Computed values

When tetragonal GdBiCuO4 [I4mm] is calculated with r2SCAN+rVV10, the theoretical least direct gap is 0.86 eV.
We ran r2SCAN on tetragonal triberyllium diphosphide [I-42d] (NSP calculation) and found that its theoretical least direct gap is 1.14 eV.
We ran HSE06 on BaGa2SiTe6 [P1] and found that its theoretical least direct gap is 2.10 eV.
When triclinic Rb4SnO4 [P-1] is calculated with PBE, the theoretical least direct gap is 2.26 eV.
When tetragonal caesium calcium chloride [I4/mcm] is calculated with r2SCAN+rVV10, the theoretical least direct gap is 6.12 eV.
We ran r2SCAN on orthorhombic Sr3Pb2O7 [Cmc21] and found that its theoretical least direct gap is 1.41 eV.
We ran HSE06 on trigonal LiBiSe2 [P-3m1] and found that its theoretical least direct gap is 1.65 eV.
When BaAgSb [P63/mmc] is calculated with PBE, the theoretical least direct gap is 0.29 eV.
When FeOBr [I212121] is calculated with PBE, the theoretical least direct gap is 1.20 eV.
We ran HSE06 on tetragonal BaCuTeF [P4/nmm] and found that its theoretical least direct gap is 1.90 eV. In experiments on BaCuTeF (P4/nmm), the band gap is 2.3 eV.
When rhombohedral NaLi4F5 [R-3m] is calculated with HSE06, the theoretical least direct gap is 10.12 eV.
When triclinic Cs3YF6 [P-1] is calculated with HSE06, the theoretical least direct gap is 8.28 eV.